First-principles data

formula & symmetry & method & enthalpy of formation [eV/atom] & expt. \\
\hline
LiSrN & P42/mmc & B3LYP & -0.63 & - \\
Ba3SiO5 & I4/mcm, tetragonal & HSE & -2.97 & - \\
Bi2Pb2Te4S & P-3m1, trigonal & HSE06+D3 & -0.36 & - \\
Cs3SbS3 & P213, cubic & r²SCAN+rVV10 & -1.19 & - \\
NbTaC2 & R-3m, rhombohedral & r²SCAN & -0.67 & - \\
Sb3AsS6 & Pmc21, orthorhombic & r²SCAN+rVV10 & -0.26 & - \\
ZrGeSi & Cmcm, orthorhombic & r²SCAN & -0.65 & - \\
Sn4Ni3 & C2/m, monoclinic & GGA-PBEsol & -0.28 & formation enthalpy -168 kJ/mol, or -0.2487 eV/atom (solution calorimetry in liquid tin) \\